DFT results

- TiCrH (Amm2), (010) surface, 8.0 Å thin film: DFT (PBE) (remark: doubtful) density of states within about 0.2 eV of the Fermi energy 0.945 states/eV per atom
- rutile titanium(IV) oxide, neutral O vacancy defect (VO), supercell size: 24 atoms: DFT (PBEsol) (remark: doubtful: the moment doesn't fit the electron count, so bands are partly filled on this k-mesh) theoretical widest band gap in the vicinity of the Fermi level 1.951 eV, theoretical ε(lowest unoccupied) − ε(highest occupied) 0.000 eV [measured: undoped TiO2 (rutile, P42/mnm): band gap 3.0 eV]
- Ir3Te2Se4 (Cm): r2SCAN meta-GGA E_form -0.39 eV per atom
- SnOS (P213): DFT (PBE) cell parameter a 5.807 Å
- Pb2Pd3As (R-3m), neutral As vacancy defect (VAs), vs. pure elements, 24 atoms/cell: DFT (PBE) formation energy 1.68 eV
- caesium hexafluorohafnate (P-3): HSE06@PBE theoretical widest band gap in the vicinity of the Fermi level 9.795 eV, theoretical ε(lowest unoccupied) − ε(highest occupied) 9.795 eV
- orthorhombic ferrous disulfide, Fe-site Co (CoFe), 1 in every 8 substituted: DFT (PBEsol) cell parameter a 4.383 Å, b-axis lattice constant 5.338 Å, c 3.352 Å, average distance from the dopant site to its 6 nearest neighbors 2.227 Å, atomic volume change ΔΩ/Ω_0 0.674 %
- Ir3Ni2PtCu3 (P31m): PET-OMat-S (machine-learned potential) E_form 0.04 eV per atom
- ScNbSi (Fmmm), Al substituting for Si, 25% Al: r2SCAN meta-GGA cell parameter a 5.207 Å, b-axis lattice constant 8.903 Å, c 9.323 Å, average distance from the dopant site to its 10 nearest neighbors 2.758 Å, atomic volume change ΔΩ/Ω_0 2.109 %
- Hf2GeN4 (Imma): PET-OMat-S+D3(BJ) (machine-learned potential) bulk modulus B 189 GPa
- ZrRuP (Pnma): DFT (PBEsol) cell parameter a 6.401 Å, b-axis lattice constant 3.853 Å, c 7.281 Å [measured: a = 6.401, b = 3.868, c = 7.32 Å (on the paper's own axes)]
- Fe2CoAl (P4/mmm): DFT (PBEsol) C12 106.0 GPa, C13 175.7 GPa, C33 191.3 GPa, C44 137.2 GPa, largest single-site spin moment (m_max) 1.949 μB
- VWSi (P-62m): DFT (PBEsol) atomic volume 13.9 Å³/atom
- InScGaN3 (Cm): DFT (PBE) (remark: doubtful: it includes the strain energy of another functional's geometry) E_form -0.58 eV per atom
- Pt3Pd2 (C2/m): r2SCAN meta-GGA density of states within about 0.2 eV of the Fermi energy 1.719 states/eV per atom
- Cd2SSe (Pm), Se-site As (AsSe) (site 2 of 4), 1 in every 8 substituted: DFT (PBE) substitution energy 2.03 eV
- AlGaP2 (P-4m2), P-site S (SP), 1 in every 16 substituted: DFT (PBE) cell parameter a 3.884 Å, c 5.526 Å, average distance from the dopant site to its 4 nearest neighbors 2.468 Å, atomic volume change ΔΩ/Ω_0 -0.152 %
- Cd5S3Se2 (Cm), neutral Cd vacancy defect (VCd) (site 1 of 5), supercell size: 30 atoms: r2SCAN meta-GGA mean outward displacement of first-shell atoms from the defect site -0.066 Å, maximum displacement of a host atom from its unrelaxed position 0.248 Å
- W3MoSe4Te4 (P3m1), P substituting for Se (site 3 of 4), 1 in 12: PBE+D3(BJ) substitution energy 0.91 eV
- InGa3O6 (R3): MACE-MPA-0+D3(BJ) (machine-learned potential) E_form -1.99 eV per atom
- rhombohedral bismuth iron oxide: revPBE theoretical widest band gap in the vicinity of the Fermi level 1.247 eV, theoretical ε(lowest unoccupied) − ε(highest occupied) 1.247 eV
- spinel CuCr2Se4: DFT (PBE) density of states within about 0.4 eV of the Fermi energy 0.362 states/eV per atom, spin polarisation of the electronic states near the Fermi level 63.82 %, largest single-site spin moment (m_max) 2.840 μB [measured: ordered moment 2.8079 μB (spinel, for Cr, 4.2 K, B site)]
- SmAgCu4 (F-43m), Ag-site Pb (PbAg), 1 in every 4 substituted: DFT (PBEsol) (remark: not the ground state) substitution energy 0.02 eV
- Mg2SnSiN4 (I-4), neutral interstitial Si (Si(i)), supercell size: 32 atoms: HSE06@PBE theoretical widest band gap in the vicinity of the Fermi level 1.734 eV, theoretical ε(lowest unoccupied) − ε(highest occupied) 1.734 eV
- GaAl4As5 (Cm): optB88-vdW theoretical electronic band gap 1.64 eV
- AlIn3As4 (P-43m): PET-OMAD-S (machine-learned potential) polycrystalline shear wave velocity 2.267 km/s, elastic-constant Debye temperature T_D 251.8 K
- ZnAl2S4 (Fd-3m): DFT (PBEsol) E_form -1.07 eV per atom
- PdSeS (P21/c), (010) surface, 8.6 Å thin film: DFT (PBEsol) γ_surf 0.62 J/m^2
- Ga5P2As3 (Imm2): rSCAN hole effective mass m_h* harmonically averaged over directions 0.191 m_0
- perovskite Sc3AlN, Al-site Zn (ZnAl), 1 in every 7 substituted: DFT (PBEsol) density of states within about 0.4 eV of the Fermi energy 0.417 states/eV per atom
- millerite (NiS) (R3m), (11-20) surface, 9.4 Å film: DFT (PBE) WF 5.15 eV
- InGaAl2P4 (Pm), In-site Sn (SnIn), 1 in every 4 substituted: DFT-LDA (remark: doubtful: it includes the strain energy of another functional's geometry) substitution energy 1.03 eV